DFT results

Compound  Space group  System  Functional  Remark  Result  lab value
K2CuNbSe4  Fddd  -  HSEsol  -  calculated band-gap energy 2.53 eV  -
HoCoFeCl7  C2/m  -  r2SCAN+U+rVV10  -  formation energy per atom -1.72 eV per atom  -
BaAgAs  P63/mmc  -  HSEsol  -  volume 26.8 Å^3/atom  volume = 27.32 Å³/atom (diffraction)
Mg2Nb3W5  Cmme  -  r2SCAN  -  D_calc 11.98 g/cm^3; E_hull (compound itself excluded from the hull) 49 meV per atom; cohesive energy (E_coh) 6.26 eV per atom; DOS at the Fermi level 0.45 per eV per atom  -
PbHg2F6  P321  -  r2SCAN  -  incompressibility 62 GPa  -
AuMoN  P-31m  -  r2SCAN  -  D_calc 13.08 g/cm^3; E_hull (compound itself excluded from the hull) 107 meV per atom; cohesive energy (E_coh) 4.87 eV per atom; DOS at the Fermi level 0.25 per eV per atom  -
Ba3RuO5  C2/m  -  r2SCAN  the magnetic order is undecided  net magnetic moment μ 0.22 μB per atom  -
Mg5Sn3Ge2P10  Pna21  -  r2SCAN  -  net magnetic moment μ 0.00 μB per atom  -
NiW2O6  P42/mnm  -  r2SCAN+U  -  volume 11.1 Å^3/atom  -
SrAgGeNbO6  R3  -  r2SCAN  -  volume 11.6 Å^3/atom  -
BaSbAs2  C2/m  (0 0 1) surface plane  r2SCAN+rVV10  -  work function Φ 2.52 eV  -
Nb2C  Pnma  -  r2SCAN  -  calculated band-gap energy 0.00 eV  NbC0.5 (alloy, orthorhombic): band gap = 0 eV (a metal, no gap)